| formula | symmetry | case | method | remark | result | observed |
|---|---|---|---|---|---|---|
| Ge4Se3Te | Cmmm | - | WC | - | theoretical band gap 0.00 eV | - |
| CaAl2Ge2O8 | P-3 | - | DFT-r2SCAN | - | highest zone-centre vibration of the computed cell 1080 cm⁻¹ | - |
| TiRuAuPt | Pmmm | - | AM05 | - | formation energy -0.47 eV/atom | - |
| IBr3 | P-1, triclinic | at 3 GPa | DFT (LDA) | without LO-TO splitting | highest zone-center phonon 223 cm-1 | - |
| titanium carbide (Ti2C) | P-3m1, trigonal | - | r2SCAN-L | - | density of states within about 0.2 eV of the Fermi level 0.776 states/eV per atom | - |
| BaCu2GeS3Se | P1 | -1% biaxial strain in the (100) plane | PET-OMat-S (machine-learned potential) | doubtful: this method may have relaxed the cell to another structure than the given one | volume 24.1 Å³/atom | - |
| YSc2In2N5 | Cm | +4.5% biaxial strain in the (001) plane, other dimensions held | DFT-PBEsol | - | theoretical smallest direct gap 1.287 eV | - |
| barium strontium bismuth sulfide (BaSrBi2S5) | Cm, monoclinic | +3.6% shear strain between [100] and [010] | GLLB-SC | - | theoretical smallest direct gap 2.706 eV | - |
| cadmium antimonide (CdSb2) | I4122, tetragonal | - | DFT (LDA) | - | volume 30.0 Å³/atom | - |
| V-Pd-Ga compound V2PdGa | P4/mmm, tetragonal | - | DFT-PBEsol | - | elastic constant C44 102.5 GPa; Drude plasma energy (mean over directions) 5.353 eV; Drude plasma energy (in the basal plane) 5.797 eV; Drude plasma energy (along c) 4.333 eV; resistivity times mean free path, ρλ (mean over directions) 7.315 10⁻¹⁶ Ω m²; resistivity times mean free path, ρλ (in the basal plane) 6.101 10⁻¹⁶ Ω m² | - |
| Na2ZnSiS2Se2 | Fmm2, orthorhombic | -1.2% biaxial strain in the (010) plane | DFT-HSE06 | - | theoretical band gap 2.13 eV | - |
| beta-PbO | Pbcm, orthorhombic | -0.5% biaxial strain in the (100) plane | rVV10 | - | volume 19.9 Å³/atom | unstrained PbO (Pbcm): volume 19.30 Å³/atom (diffraction) |
| Pd-Cu-Ga compound Pd2CuGa | P4/mmm, tetragonal | - | PET-OMat-S (machine-learned potential) | - | shear modulus (Hill average) 55.72 GPa; Young's modulus (Hill average) 148.5 GPa; elastic constant C11 212.3 GPa; elastic constant C12 109.9 GPa; elastic constant C13 127.3 GPa; elastic constant C33 180.3 GPa | - |
| Zr2S | P63/mmc | +1.5% uniaxial strain along [0001], other dimensions held | DFT-r2SCAN | without LO-TO splitting | highest zone-center phonon 305 cm-1 | - |
| Cu2ZnSnSe4 | I-42m | -1% biaxial strain in the (110) plane | PET-OMAD-S (machine-learned potential) | - | volume 22.4 Å³/atom | unstrained Cu2ZnSnSe4 (I-42m): volume 22.93 Å³/atom (diffraction) |
| Ba-Li-Mg compound BaLiMg2 | P4/mmm, tetragonal | - | DFT-r2SCAN | - | formation energy 0.19 eV/atom | - |
| Zr4Ga2CN | P-3m1 | - | DFT-HSE06 | doubtful: the average over energy may be far from the value at the Fermi level itself, and can even change the other way | density of states within about 0.2 eV of the Fermi level 0.275 states/eV per atom | - |
| Ga2Al2TeSe5 | Cm, monoclinic | - | rVV10 | - | bulk modulus 36 GPa | - |
| Cu-Al compound Cu5Al | Cmmm, orthorhombic | on the lattice of Ni5Al | MACE-MPA-0 (machine-learned potential) | - | lowest optical phonon at the zone centre (negative if imaginary) 170.0 cm⁻¹ | - |
| Rh2Cu3 | R-3m | - | DFT-PBEsol | - | density of states within about 0.2 eV of the Fermi level 0.850 states/eV per atom; shear modulus (Hill average) 93.79 GPa; Young's modulus (Hill average) 245.0 GPa; elastic constant C11 379.6 GPa; elastic constant C12 145.2 GPa; elastic constant C13 125.1 GPa | - |
| KTlSeS | Ima2, orthorhombic | +0.75% uniaxial strain along [010] | DFT-r2SCAN | - | lowest optical phonon at the zone centre (negative if imaginary) 42.13 cm⁻¹; mean electronic relative permittivity 5.962; long-wavelength refractive index (mean over directions) 2.442 | - |
| potassium aluminum indium telluride (K2AlInTe4) | I-42m, tetragonal | - | SevenNet-0 (machine-learned potential) | - | shear modulus (Hill average) 6.54 GPa; Young's modulus (Hill average) 16.90 GPa; elastic constant C11 20.53 GPa; elastic constant C12 8.54 GPa; elastic constant C13 6.83 GPa; elastic constant C33 41.65 GPa | - |
| AgC2N3 | Cmcm, orthorhombic | - | rVV10 | doubtful: it relaxed to a cell whose proportions differ from the given one's by over 8% | formation energy 0.32 eV/atom | - |
| Ag-Cu compound AgCu2 | Immm, orthorhombic | - | DFT (LDA) | - | density of states within about 0.2 eV of the Fermi level 0.273 states/eV per atom; mean Fermi velocity 10.75 10⁵ m/s; Drude plasma energy (mean over directions) 8.647 eV; resistivity times mean free path, ρλ (mean over directions) 7.578 10⁻¹⁶ Ω m² | - |